Calculated properties

ordered Si0.5Ge2.5N4 (space group Pm), Al_Ge defect (site 5 of 5), 1 in every 10 substituted by r2SCAN meta-GGA => unit cell dimension a 7.981 Å, b 3.042 Å, cell length c 8.003 Å, average distance from the impurity site to the 4 nearest atoms 1.853 Å, change in cell volume per atom 0.301 %
rutile VO2 (space group P42/mnm), (0 0 1) surface, 5.7 Å thick film by r2SCAN meta-GGA => density of states within about 0.2 eV of the Fermi energy 0.392 states/eV per atom, spin polarisation near the Fermi level 100 %, maximum atom-resolved spin moment 1.165 μB
ordered Mg0.8Cd0.2S (space group R3m) by DFT (PBE) => unit cell dimension a 4.062 Å, cell length c 49.72 Å
Pb2SnS2Se (space group P3m1), (11-20) surface, 8.5 Å thick film by HSE06@PBE => calculated E_gap 1.6 eV
HfSnS3Se (space group P3m1), neutral S_Sn defect, relative to the pure elements, supercell of 24 atoms by r²SCAN+rVV10 (remark: doubtful: it includes the strain energy of another functional's geometry) => E_f 3.2 eV
In3P2As (space group Imm2), (010) surface, 12.6 Å film by DFT-LDA => VBM depth below vacuum 5.2 eV
CSi2N4 (space group P21/m), (0 1 0) surface, 4.1 Å thick film by DFT (PBEsol) => VBM depth below vacuum 5.6 eV
MnZn (space group Pm-3m), (1 1 0) surface, 6.2 Å thick film by DFT (PBEsol) => magnetic moment 1.7 μB per atom
Rh2O3(II)-type In2O3, (0 1 0) surface, 11.2 Å thick film by vdW-DF-cx (remark: doubtful: it includes the strain energy of another functional's geometry) => surface energy γ 1.6 J/m^2
FeMo (space group Pm-3m) by DFT (PBE) => mean atomic volume 14 Å3/atom
CsI (space group Fm-3m) by r2SCAN meta-GGA => K_0 10 GPa [observed: CsI (Pm-3m): bulk modulus 12.6 GPa]
tetragonal CsPb2Br5 (space group I4/mcm), Ba_Cs defect, 1 in every 4 substituted by HSE06 hybrid DFT => calculated width of the largest electronic gap close to E_F 3.474 eV, calculated E_gap (HOMO-LUMO) 0.000 eV, total magnetic moment per cell 1 μB, maximum atom-resolved spin moment 0.314 μB [observed: undoped CsPb2Br5 (tetragonal, I4/mcm): optical gap 3.26 eV (powder, UV-visible absorption spectroscopy)]
Ta2O5 (space group Cmmm), (0 1 0) surface, 19.7 Å thick film by DFT (PBE) => VBM depth below vacuum 5.6 eV
Ru9Hg3BC2 (space group P-3m1) by MS2 (remark: doubtful: it includes the strain energy of another functional's geometry) => heat of formation 0.4 eV atom⁻¹
Ag2InGaSe4 (space group I-4), (1 0 0) surface, 9.0 Å thick film by DFT (PBEsol) => VBM depth below vacuum 5.7 eV
Nb2WCN2 (space group Amm2), neutral Nb vacancy (next to 2 C and 4 N), 30-atom cell, from the pure elements by r2SCAN meta-GGA (remark: doubtful: it includes the strain energy of another functional's geometry) => E_f 4.0 eV
Mo, (111)-oriented film, thickness ≈ 10 Å by DFT (PBEsol) => calculated E_gap 0.0 eV
zinc-blende Si0.5Ge0.5, (1 1 0) surface, 21.8-Å-thick slab passivated with hydrogen by WC => conduction band minimum below the vacuum level 3.6 eV
Pb2CdS2Se (space group P3m1), neutral S_Se defect, relative to the pure elements, supercell of 24 atoms by DFT (PBE) (remark: doubtful: it includes the strain energy of another functional's geometry) => E_f -0.2 eV
spinel MgCr2O4 by mBJ (remark: not the ground state) => maximum atom-resolved spin moment 2.753 μB [observed: ordered moment 2.63 μB (for Cr, 4.2 K)]
Al3N2As (space group P3m1), (11-20) surface, 4.9 Å film by DFT (PBE) => VBM depth below vacuum 4.5 eV
In2AlPAs2 (space group Cm) by HSE06@PBE => calculated direct gap E_g,dir 1.564 eV
BiSb3SeTe5 (space group Cm), ultrathin sheet, 1-layer slab by PBE+D3(BJ) (remark: doubtful) => conduction band minimum below the vacuum level 4.2 eV
CdSnPSb (space group R3m) by PET-OMat-S+D3(BJ) (machine-learned potential) => heat of formation 0.0 eV atom⁻¹